Simulation summary

[PBEsol] ordered Ta0.5Nb0.5O2 in Cmmm, #65, at p = 9 GPa: lattice parameter a = 6.902 angstrom, cell length b = 6.912 angstrom, unit-cell edge length c = 2.844 angstrom, D_calc = 8.269 g cm⁻³, mean nearest-neighbor separation = 1.987 angstrom, shortest O–neighbor distance in the first coordination shell = 1.976 angstrom
[GFN1-xTB (tight binding)] WZrS3Se in P3m1, #156, +1.2% biaxial strain parallel to (0001) (remark: doubtful: it relaxed to a cell whose proportions differ from the given one's by over 8%): DOS within ~0.2 eV of EF = 0.206 states/eV per atom, E_strain = 3.331 meV atom⁻¹, average in-plane stress (tensile positive) = 2.187 GPa
[PBE+U] Sc2BiCoO6 in Cc: E_f = -2.60 eV atom⁻¹
[PBE] Pb3HfZr2O9 in P4/mmm, #123: D_calc = 8.564 g cm⁻³, mean nearest-neighbor separation = 2.256 angstrom, lattice parameter a = 4.175 angstrom, unit-cell edge length c = 12.53 angstrom, average Pb-site bond length (12 nearest neighbors) = 2.953 angstrom
[optB88-vdW] W2Se3S in Cm, -3% biaxial strain in the (100) plane (remark: doubtful): me* = 0.48 m₀
[PBE] ordered Hg0.5Zn0.5Te in P3m1, #156, +1.5% axial strain along [0001] at fixed cross-section: wavenumber of the lowest-lying optical phonon at the Brillouin zone centre (negative if imaginary) = 46.03 cm⁻¹
[LDA] Au6Cr2O8BrCl in P4mm, #99: D_calc = 8.322 g cm⁻³, mean nearest-neighbor separation = 2.030 angstrom, lattice parameter a = 6.499 angstrom, unit-cell edge length c = 7.224 angstrom, average Au-site bond length (6 nearest neighbors) = 2.657 angstrom
[PBEsol] MoSeTe in R3m: directionally averaged hole effective mass (harmonic mean) = 0.963 m₀
[r²SCAN] PbSi5N8 in R-3m, #166, under biaxial strain of +4.5% in the (0001) plane, other dimensions fixed: wavenumber of the lowest-lying optical phonon at the Brillouin zone centre (negative if imaginary) = 115.9 cm⁻¹
[r²SCAN] zircon-type ZrSiO4, [110] axis strained uniaxially by -4.5%: V/N = 10.8 Å³/atom [experiment: unstrained ZrSiO4 (I41/amd): volume = 10.88 Å³/atom (diffraction)]
[LDA] MgSn2ZnO4 in P4mm (remark: doubtful: it includes the strain energy of another functional's geometry): E_f = -1.72 eV atom⁻¹
[PBE] Zr2FeAl in Pbcm: total magnetic moment per atom = 0.00 μB per atom
[PBE+D3(BJ)] VReSTe3 in P3m1, #156, at p = 4 GPa: V/N = 19.7 Å³/atom
[PBE] ordered Sn0.1Ge0.1Si0.8 in R3m, #160, +1.5% biaxial strain parallel to (0001): V/N = 22.6 Å³/atom
[r²SCAN] ordered Ge2.5Sn0.5N4 in Pm, #6: average high-frequency dielectric constant = 5.193
[vdW-DF] Ni3Cu3Sn2 in Pmm2, #25: DOS within ~0.2 eV of EF = 0.519 states/eV per atom